C2 Se1 Sn1 Ta4 (P-6m2, no. 187) by rMS-RPBEl -> cell volume per atom 15 Å^3/atom
As2 Br1 Cl1 Sr4 (P-1, no. 2), at 3 GPa by PET-MAD-S 1.6 (machine-learned potential) -> cell volume per atom 29 Å^3/atom
Co2 Pd3 Pt3 (Fmmm, no. 69) by r2SCAN (remark: not the ground state) -> cell volume per atom 14 Å^3/atom
As1 Ga1 In1 P1 (P2221, no. 17) by PBEsol -> cell volume per atom 24 Å^3/atom
Co1 Ir2 Zr1 (P4/mmm, no. 123), -1.2% biaxial strain in the (100) plane by r2SCAN -> cell volume per atom 14 Å^3/atom
Al4 Mo2 Nb1 Pt2 (C222, no. 21), at 4 GPa by PBEsol -> cell volume per atom 15 Å^3/atom
Al1 As2 B1 (Cm, no. 8) by r2SCAN -> cell volume per atom 18 Å^3/atom
CuS (copper(II) sulphide) (P63/mmc, no. 194) by PET-MAD-S 1.6 (machine-learned potential) -> cell volume per atom 15 Å^3/atom; vs measured: CuS (Cmcm): volume = 16.71 Å³/atom (8 K, diffraction)
Co1 Ga5 La1 (P4/mmm, no. 123) by r2SCAN -> cell volume per atom 18 Å^3/atom
P1 Se1 U1 (P4/nmm, no. 129) by SevenNet-l3i5 (machine-learned potential) -> cell volume per atom 21 Å^3/atom; vs measured: volume = 21.30 Å³/atom (diffraction)
Au3 Sn4 (R-3m, no. 166) by SevenNet-l3i5 (machine-learned potential) -> cell volume per atom 25 Å^3/atom
Bi4 Cd1 Pd3 Sr2 (P-4m2, no. 115) by HISS -> cell volume per atom 26 Å^3/atom
Co3 Ga1 Zn2 (P-3m1, no. 164) by r2SCAN -> cell volume per atom 11 Å^3/atom
MgAl2GeO6 (R3) by HSE06 -> cell volume per atom 9 Å^3/atom
Mo2 S4 Se2 W1 (P3m1, no. 156) by rev-vdW-DF2 -> cell volume per atom 19 Å^3/atom
O4 Rb3 Re1 (Imm2, no. 44) by MACE-MPA-0+D3(BJ) (machine-learned potential) (remark: doubtful: it relaxed to a cell whose proportions differ from the given one's by over 8%) -> cell volume per atom 22 Å^3/atom
Hg1 Pb1 Se2 (Amm2, no. 38) by r²SCAN+rVV10 -> cell volume per atom 26 Å^3/atom
6R-tantalum(IV) selenide (R3m, no. 160) by r²SCAN+D3(BJ)-ATM -> cell volume per atom 22 Å^3/atom; vs measured: TaSe2 (P63/mmc): volume = 21.58 Å³/atom (diffraction)
Co4 Mn3 Pt1 (P-4m2, no. 115) by PET-OMat-S (machine-learned potential) -> cell volume per atom 12 Å^3/atom
Cu2 Mn1 Se4 Y1 (I-42m, no. 121) by MACE-MPA-0 (machine-learned potential) -> cell volume per atom 25 Å^3/atom
Co1 Mo1 Ru1 (P63/mmc, no. 194), +2.25% uniaxial strain along [1-100] by PBEsol -> cell volume per atom 13 Å^3/atom
γ-molybdenum monocarbide by PBEsol -> cell volume per atom 10 Å^3/atom
In2Ga4PSb5 (Cm) by PBEsol -> cell volume per atom 29 Å^3/atom
In1 Pd3 Sb6 Sn2 (R-3, no. 148) by MACE-MPA-0 (machine-learned potential) -> cell volume per atom 25 Å^3/atom